anticotunnite dimagnesium silicide, (010)-oriented surface, 4.2 Å film; HSE06; theoretical Eg^dir: 0.451 eV; vs observed: bulk Mg2Si (Fm-3m): smallest direct gap 2.17 eV (roughly, at 77 K, by reflectivity)
Ni4AuAl3 [P4/mmm], point defect V(Au)^{×}, 32-atom cell, from the pure elements; r2SCAN; E_form: 1.79 eV
Ti2MoGe6 [C222], (001)-oriented surface, 20.1 Å film; r2SCAN; work function: 3.98 eV
Mn3Pt2Ni5 [Pmmm], (110)-oriented surface, 4.2 Å film; HSE03 (remark: doubtful: the k-mesh, or the interpolation on it, may be too coarse); work function: 4.37 eV
strontium tungsten oxide (SrWO4) [P2/c], (010)-oriented surface, 17.3 Å film; HSE06; theoretical Eg^dir: 5.010 eV
Ca2MgO3 [Immm], (001)-oriented surface, 9.8 Å film; HSE03; ionization energy: 3.97 eV
CsKO [C2/m], (001)-oriented surface, 13.5 Å film; r2SCAN; surface energy per unit area: 0.19 J m⁻²
ordered Ga0.5Al1.5NP [P3m1], (11-20)-oriented surface, 3.5 Å film; HISS; theoretical Eg^dir: 3.994 eV